Formula	Space group	System	lab value	Theory	Remark	Result
inverse perovskite Ba₃PbO	-	-	-	DFT-PBEsol	-	bulk modulus B0 40 GPa
AlHfC₂	P6̄m2	-	-	DFT-PBEsol	-	bulk modulus B0 168 GPa
hexagonal WC	-	-	-	rVV10	-	ρλ product along [001] 30.23 10⁻¹⁶ Ω m²
L12 Pt₃In	-	-	-	DFT-PBEsol	-	electron-phonon coupling constant λ 0.395; electron MFP at 300 K 5.749 nm
B2 LuIr	-	-	-	LAK	doubtful: the k-mesh, or the interpolation on it, may be too coarse	DOS near EF (about ±0.2 eV) 0.126 states/eV per atom
W₂BSi	P6̄m2	-	-	PET-MAD-S 1.6 (machine-learned potential)	-	bulk modulus B0 242 GPa
InGaN₂	P3m1	-3% biaxial strain in the (0001) plane, other dimensions held	-	GFN1-xTB (tight binding)	-	strain energy per atom 17.64 meV per atom; mean in-plane stress (negative in compression) -6.798 GPa
InAlN₂	R3m	-1.6% biaxial strain in the (0001) plane	-	DFT-PBEsol	-	lowest zone-center optical phonon frequency (negative if imaginary) 134.8 cm⁻¹; average κL at 300 K 92.52 W m⁻¹ K⁻¹; in-plane (⊥ c) lattice thermal conductivity at 300 K 104.8 W m⁻¹ K⁻¹; c-axis phonon thermal conductivity κph at T = 300 K 67.95 W m⁻¹ K⁻¹; directionally averaged lattice thermal conductivity at 300 K without isotope scattering 93.44 W m⁻¹ K⁻¹
Al3NAs2	I-4m2	-	-	PET-OMAD-S (machine-learned potential)	-	arithmetic mean of the Voigt and Reuss shear moduli 46.42 GPa; modulus of elasticity (Hill average) 119.1 GPa; C11 168.9 GPa; C12 49.18 GPa; C13 71.78 GPa; C33 108.8 GPa
layered α-LiAlO₂	-	-	-	GW (G0W0@PBEsol)	-	calculated direct band gap 9.370 eV
NbMo₃	P4/mmm	-	-	DFT-PBEsol	-	C13 153.5 GPa; C33 461.0 GPa; C44 90.41 GPa; intraband plasma frequency ωp (isotropic average) 7.755 eV; in-plane Drude plasma frequency 7.778 eV; intraband plasma energy for polarisation parallel to the c axis 7.709 eV
HfMoTi2N4	I-4m2	on the lattice of HfZrTi2N4	-	DFT-PBEsol	-	DOS near EF (about ±0.2 eV) 0.599 states/eV per atom
PdSbS	P213	on the lattice of NiSbS	-	DFT (LDA)	-	DOS near EF (about ±0.4 eV) 0.359 states/eV per atom
K3IO	Pm-3m	-	-	PBE+D3(BJ)	-	calculated direct band gap 1.111 eV
white tin (Sn)	-	-	-	PBE+D3(BJ)	-	DOS near EF (about ±0.2 eV) 0.472 states/eV per atom; avg. Fermi velocity vF 12.83 10⁵ m/s
HfZr₃N₄	I4/mmm	-	-	DFT-r2SCAN	-	E_f -1.93 eV atom⁻¹
Zn3CdTe4	P-43m	-	-	PET-OMAD-S (machine-learned potential)	-	vt (polycrystal) 1.942 km/s; Debye temperature from elastic constants 209.0 K
CaMg2Bi2	P-3m1	at 2 GPa	-	DFT-PBEsol	-	average electron effective mass 0.28 m_0
KYO₂	R3̄m	on the lattice of KLaO2	-	BLYP	-	calculated direct band gap 3.145 eV
zinc blende AlP	F4̄3m	-	zone-centre TO phonon 54.6 meV (300 K)	PET-OMAD-S (machine-learned potential)	without LO-TO splitting	highest phonon wavenumber at q = 0 (without LO–TO splitting) 431 cm⁻¹
Ba₂N	R3̄m	at 2 GPa	-	DFT-r2SCAN	-	basal-plane ρλ 24.35 10⁻¹⁶ Ω m²; ρλ product along [001] 100.7 10⁻¹⁶ Ω m²
monoclinic HfO₂	-	-	bulk modulus 195 GPa (X-ray diffraction under pressure)	DFT-PBEsol	doubtful	bulk modulus B0 203 GPa
sinoite (Si₂N₂O)	-	at 4 GPa	-	DFT-r2SCAN	doubtful	hole effective mass mh* harmonically averaged over directions 3.146 m_0
rock salt SrS	-	+3.6% biaxial strain in the (001) plane, other dimensions held	-	DFT-PBEsol	doubtful	average electron effective mass 0.43 m_0
TiSiC₂	P4̄m2	-2% biaxial strain in the (110) plane	-	GW (G0W0@PBE)	-	calculated band gap 0.77 eV
Nb2AlC MAX phase	P63/mmc	-	-	DFT-r2SCAN	-	average volume per atom 14.6 Å^3/atom
wurtzite MgTe	-	-	-	DFT-PBEsol	doubtful	average κL at 300 K 8.550 W m⁻¹ K⁻¹; in-plane (⊥ c) lattice thermal conductivity at 300 K 7.991 W m⁻¹ K⁻¹; c-axis phonon thermal conductivity κph at T = 300 K 9.668 W m⁻¹ K⁻¹; directionally averaged lattice thermal conductivity at 300 K without isotope scattering 8.793 W m⁻¹ K⁻¹
In2AlN3	I-4m2	-	-	DFT-PBE	-	average electron effective mass 0.07 m_0
brucite MgH₂O₂	P3̄m1	-	-	DFT-r2SCAN	-	calculated band gap 5.25 eV
hcp Zn	-	-	highest zone-centre phonon 4.57 THz (hcp, 80 K, Γ3+ mode)	DFT-PBEsol	without LO-TO splitting	highest phonon wavenumber at q = 0 (without LO–TO splitting) 136 cm⁻¹
Pb₂CdTe₃	P3̄m1	-	-	DFT-PBEsol	-	E_f -0.33 eV atom⁻¹
chalcopyrite ZnGeAs₂	-	-	a = 5.672, c = 11.153 Å (chalcopyrite, 298 K), density 5.32 g/cm³ (chalcopyrite)	DFT-PBEsol	-	cell length a 5.661 Å; unit-cell parameter c 11.20 Å; mass per unit volume 5.327 g/cc; mean nearest-neighbor separation 2.440 Å